First-principles data

r²SCAN gives PrTiN2 [R-3m] a B0 of 200 GPa.

r2SCAN+rVV10 predicts that AgPS3 [C2/m] has a B0 of 27 GPa.

r²SCAN predicts that yttrium copper germanide (Y3Cu4Ge4) [Immm] has a B0 of 106 GPa.

r²SCAN predicts that Fe3Ni13 intermetallic [P4/mmm] has a B0 of 211 GPa.

r2SCAN+rVV10 gives Ag2BeSnS4 [I-42m] a B0 of 70 GPa.

r2SCAN+U gives nickel gallium oxide (NiGaO3) [P-1] a B0 of 210 GPa.

r²SCAN gives ordered MgGe0.5Si0.5N2 [Pmn21] a B0 of 174 GPa.

r²SCAN predicts that VFeCo4Ga2 intermetallic [P4/mmm] has a B0 of 194 GPa.

r²SCAN gives alpha-PbO2-type germanium oxide a B0 of 263 GPa. When it is measured, the bulk modulus is 256 GPa (powder, diamond-anvil X-ray diffraction).

r2SCAN+rVV10 predicts that Li2B2Se5 [C2/c] has a B0 of 49 GPa.

r2SCAN+rVV10 predicts that MnC4N4H20Te2 [P-1] has a B0 of 14 GPa.

r²SCAN gives titanium telluride (Ti3Te4) [P63/m] a B0 of 32 GPa.

r2SCAN+rVV10 predicts that lanthanum nickel arsenide (LaNiAs2) [I-4m2] has a B0 of 103 GPa.

r2SCAN+U+rVV10 predicts that tetragonal spinel copper(II) chromite has a B0 of 193 GPa. When CuCr2O4 (I41/amd) is measured, the bulk modulus is 152 GPa (powder, 300 K, diamond-cell X-ray diffraction in helium).

r²SCAN gives tantalum gallium silicide (Ta3GaSi) [Cmmm] a B0 of 212 GPa.

r²SCAN predicts that Ti3O2 [R-3c] has a B0 of 216 GPa.

r2SCAN+U+rVV10 gives Cu2NiTeO6 [I212121] a B0 of 172 GPa.

r²SCAN gives magnesium hafnium nitride (MgHf2N3) [Pnma] a B0 of 243 GPa.

r2SCAN+rVV10 gives Ga4Ge3O12 [P-1] a B0 of 176 GPa.

r²SCAN predicts that iridium silicide (Ir3Si2) [P-3m1] has a B0 of 264 GPa.

r2SCAN+U gives copper zinc molybdenum oxide (CuZnMo2O8) [P1] a B0 of 68 GPa.

r2SCAN+rVV10 gives suolunite (Ca2Si2O5(OH)2·H2O) [Fdd2] a B0 of 70 GPa.

r²SCAN predicts that lutetium cobalt chloride (Lu2Co2Cl) [P63/mmc] has a B0 of 56 GPa.

r²SCAN predicts that zirconium molybdenum carbide (Zr2Mo2C3) [R-3m] has a B0 of 251 GPa.